dhcp Al (P63/mmc)
functional: SCAN
N(E) within ~0.2 eV of EF: 0.391 states/eV per atom
mean Fermi speed: 13.20 10⁵ m/s

LiNbO3-type LiTaO3(11-20) surface, 10.4 Å film
functional: PBE
E_vac − E_VBM: 6.64 eV

NaLi2CuTiSe4 (P-42m)
functional: PBE
highest Γ-point phonon frequency of the simulation cell: 393.1 cm-1

In9 La2 Mg1 (P-3m1, #164)
functional: BLYP
remark: doubtful: it includes the strain energy of another functional's geometry
ΔEf: -0.25 eV/atom

Hf1 Si1, (100)-oriented film, about 14 Å thick, with Pd for the outermost Hf
functional: PBE
average nearest-neighbor distance: 2.541 Å
vertical height h between the lowest and highest atoms: 11.39 Å
distance from a substituent to the closest unsubstituted atom of the slab: 2.421 Å

Ag2 Al1 Ga1 S4 (I-4, #82), Cd-on-Ga substitution, 1 in 5
functional: r²SCAN
computed width of the largest electronic gap close to EF: 1.999 eV
computed energy of the lowest unoccupied state relative to the highest occupied state: 0.000 eV

CSi5 (C2/m), As substituting for C, 1 in 6
functional: r²SCAN
N(E) within ~0.4 eV of EF: 0.090 states/eV per atom

rock-salt AgCl (Fm-3m, #225), neutral Cl vacancy, 32-atom cell
functional: LAK
computed width of the largest electronic gap close to EF: 2.007 eV
computed energy of the lowest unoccupied state relative to the highest occupied state: 0.000 eV
experiment: undoped AgCl (Fm-3m): band gap 3.2 eV (298 K)

K2NaCl3 (I4/mmm), (110) surface, 6.2 Å film
functional: LDA
E_vac − E_VBM: 6.52 eV

Se4 Sn1 Zr1 (C2/m, #12), neutral Sn on the Zr site, 36-atom cell
functional: r²SCAN+rVV10
remark: doubtful
N(E) within ~0.4 eV of EF: 0.177 states/eV per atom

tetragonal LaC2 (I4/mmm, #139)
functional: PBE+D3(BJ)
N(E) within ~0.2 eV of EF: 0.344 states/eV per atom
mean Fermi speed: 7.133 10⁵ m/s

Mn2 Se1 Te1(11-20) surface (R3m, #160), 8.5 Å film
functional: r²SCAN
remark: not the ground state; doubtful: it includes the strain energy of another functional's geometry
surface energy: 0.38 J/m^2

Al1 B3 P4 (P-43m, #215), neutral B vacancy, 32-atom cell, from the pure elements
functional: PBE+D3(BJ)
remark: doubtful: it includes the strain energy of another functional's geometry
E_f: 2.21 eV

double perovskite Ba2LiReO6 (Fm-3m, #225)
functional: PBE
remark: doubtful
direction-averaged hole mass mh (harmonic mean): 2.423 mₑ

Al7 As3 P4 (R3m, #160), Sn-on-P substitution (site 1 of 4), 8.33% Sn
functional: r²SCAN+D3(BJ)
remark: doubtful: the moment doesn't fit the electron count, so bands are partly filled on this k-mesh
net spin magnetisation per cell: 0.555 μ_B
largest local magnetic moment (spin contribution): 0.115 μ_B

Sr, (311) film, about 8 Å thick, with Cs for the outermost Sr
functional: PBEsol
N(E) within ~0.2 eV of EF: 1.337 states/eV per atom

Ta (Im-3m), (111) surface, 7.6 Å film
functional: LDA
N(E) within ~0.2 eV of EF: 1.160 states/eV per atom

Mo2 S3 Se1 (Pm, #6), neutral S vacancy (site 1 of 3), 36-atom cell, from the pure elements
functional: r²SCAN+D3(BJ)-ATM
E_f: 3.35 eV

ferroelectric LiNbO3 (R3c), neutral Li interstitial, 40-atom cell
functional: r²SCAN
largest displacement of a host atom: 0.407 Å

Cd1 Mg1 O4 Zn2 (Amm2, #38)
functional: PBE
remark: doubtful
mean electronic dielectric constant ε∞: 4.971

B1 P1 (P63/mmc, #194)
functional: rev-vdW-DF2
average volume per atom: 16.0 Å³/atom
experiment: B1 P1 (F-43m): volume 11.77 Å³/atom (diffraction)

RbAg4In6 (P-6m2)
functional: r²SCAN
a: 8.206 Å
cell length c: 4.581 Å

Cr1 Cu1 Te2 (P-4m2, #115)
functional: rev-vdW-DF2
magnetization M: 0.75 μB per atom

V2CP MAX phase
functional: WC
N(E) within ~0.2 eV of EF: 0.432 states/eV per atom

Ba3 Nb1 O8 Ta1 (R3m, #160)
functional: PBEsol
mixing energy relative to Ba3Nb2O8 and Ba3Ta2O8 in the R-3m structure: 0.052 meV atom⁻¹

As1 F6 Na1, (001)-oriented film, about 8 Å thick (on the ordered crystal's own axes), with Br for the outermost F
functional: LAK
conduction band minimum below the vacuum level: 4.10 eV

α-quartz GeO2 (P3221), (0001) surface, 7.7 Å film
functional: rev-vdW-DF2
surface energy: 1.12 J/m^2

Mo1 Nb2 P6 Ta2 W1 (Amm2, #38)
functional: rSCAN
remark: doubtful: it includes the strain energy of another functional's geometry
ΔEf: -0.93 eV/atom

Au2 In3 Sb1 (R3m, #160), Cd-on-In substitution (site 1 of 3), 1 in 12
functional: PBE
remark: doubtful: it includes the strain energy of another functional's geometry
substitutional energy: -0.02 eV

D023 ZrAl3, neutral Al vacancy (site 3 of 3), 32-atom cell
functional: PBEsol
N(E) within ~0.4 eV of EF: 0.295 states/eV per atom

Hf2 O1 S3(001) surface (P21, #4), 13.1 Å film
functional: PBE
surface energy: 0.67 J/m^2

Zn4Te3Se (Amm2)
functional: LDA
average volume per atom: 25.5 Å³/atom